First-principles data

r2SCAN+rVV10 gives Rb₆AlSb₃ in P2₁/m, monoclinic an average volume per atom of 39.7 Å³ per atom. As measured, it has a volume of 40.44 Å³/atom (diffraction).

revTPSS predicts that YAu₂Ga in Cmcm, orthorhombic has an average volume per atom of 19.1 Å³ per atom.

GGA-PBEsol predicts that Ca₁₂Si₃O₁₆(OH)₄ in P4̄, tetragonal has an average volume per atom of 12.0 Å³ per atom.

r²SCAN predicts that CuSc₁₂Ti₁₂N₂₀ in Pm, monoclinic (nonmagnetic calculation) has an average volume per atom of 11.3 Å³ per atom.